compound	space group	case	method	remark	result	experiment
C54 titanium disilicide	#70	at 8 GPa	DFT-PBEsol	-	average volume per atom 13.1 A^3/atom	TiSi2 (Fddd) at ambient pressure: volume = 14.14 Å³/atom (diffraction)
Sc₂AlN₃	#139	+1.5% uniaxial strain along [001]	revPBE	-	CBM effective mass 0.23 m₀	-
AlBN2	P-4m2	-	DFT-PBEsol	-	compression modulus 269 GPa	-
B₂NAs	#115	-3% uniaxial strain along [110]	DFT-PBEsol	-	lowest optical phonon frequency at Γ (imaginary shown as negative) 303.6 cm^-1	-
TiNiGe	#216	on the lattice of TiNiSn	SCAN	-	max. atomic spin moment ms 0.000 μB	-
antifluorite potassium sulphide	-	-	PET-OMAD-S (machine-learned potential)	without LO-TO splitting	ω_max(Γ) 163 cm^-1	-
HfTaN₂	#187	-	DFT-PBEsol	-	E_form -1.54 eV per atom	-
LiPbF₃	#221	-	DFT-PBEsol	-	E_form -2.56 eV per atom	-
Zr₂Ir	#140	-	DFT-r2SCAN	-	average volume per atom 20.4 A^3/atom	-
rock-salt lead(II) selenide	-	+1.2% uniaxial strain along [001]	GFN1-xTB (tight binding)	-	average volume per atom 26.3 A^3/atom	unstrained PbSe (Fm-3m): volume = 28.45 Å³/atom (120 K, diffraction)
LuNi₂Si₂	#139	-	DFT (LDA)	doubtful: it includes the strain energy of another functional's geometry	E_form -0.89 eV per atom	-
L12 ScGa3	Pm-3m	on the lattice of ScAl3	DFT-r2SCAN	-	electron-phonon mass enhancement parameter λ 0.604; electronic mean free path at T = 300 K 7.828 nm	unstrained ScGa3 (Pm-3m): electron–phonon coupling constant = 0.45 (by McMillan's formula, inverted McMillan formula from Tc and the Debye temperature)
GeSi₃	#115	-	DFT-PBEsol	-	second-order elastic constant C33 146.2 GPa; second-order elastic constant C44 71.76 GPa; polycrystalline Poisson's ratio ν (Hill average) 0.222; Vickers hardness HV from an empirical formula 9.007 GPa; vL (polycrystal) 7.268 km/s; polycrystalline shear wave velocity 4.345 km/s	-
NbMo₃	#65	-	PET-MAD-S 1.6 (machine-learned potential)	-	lowest optical phonon frequency at Γ (imaginary shown as negative) 97.27 cm^-1	-
zircon-type lutetium orthovanadate	#141	-	PET-OMAD-S (machine-learned potential)	-	lowest optical phonon frequency at Γ (imaginary shown as negative) 89.00 cm^-1	-
rock-salt hafnium monocarbide	-	-	DFT-PBEsol	-	compression modulus 255 GPa	bulk modulus = 241 GPa (298 K)
hexagonal La2O3	P-3m1	+2.4% biaxial strain in the (0001) plane	DFT-PBEsol	-	calculated minimum direct energy gap 3.885 eV	La2O3 (C-form, Ia-3): optical gap = 5.6 eV (film, onset of strong absorption, UV absorption edge)
SrCa3Zn2N4	Amm2	-	DFT-PBEsol	-	isotropic shear modulus μ (Hill approximation) 43.58 GPa; Young's modulus (Voigt–Reuss–Hill average) 111.2 GPa; largest normal-mode wavenumber at the simulation cell's Brillouin-zone center 687.3 cm^-1; E_mix (ref. Ca₂ZnN₂ and Sr₂ZnN₂, both I4/mmm) 23.22 meV per atom; polycrystalline Poisson's ratio ν (Hill average) 0.276; vL (polycrystal) 5.954 km/s	-
Ba₃MgS₄	#221	-	DFT-PBEsol	-	E_form -1.77 eV per atom	-
LiBO2	I-42d	-0.75% biaxial strain in the (001) plane	HSE06@PBE	-	calculated minimum direct energy gap 9.248 eV	unstrained LiBO2 (P21/c): optical gap = 7.56 eV (vacuum-UV transmission cutoff)
tantalum phosphide	#187	on the lattice of MoP	DFT-PBEsol	-	room-temperature resistivity 14.3 μΩ·cm	unstrained TaP (I41md): resistivity = 77.98 μΩ cm (single crystal, in the basal plane, 300 K, dc transport in a PPMS)
TiCu	#62	-	PET-OMAD-S (machine-learned potential)	-	E_form -0.07 eV per atom	TiCu (P4/nmm): formation enthalpy = -22.25 kJ/mol (calorimetry)
Ag	Fm-3m	-	SCAN	-	average volume per atom 16.9 A^3/atom	volume = 17.05 Å³/atom (293 K, diffraction)
2H graphite (carbon)	-	+2.4% biaxial strain in the (0001) plane	r2SCAN+rVV10	-	E_strain 36.73 meV per atom; direction-averaged in-plane stress σip (positive for tension) 27.75 GPa	-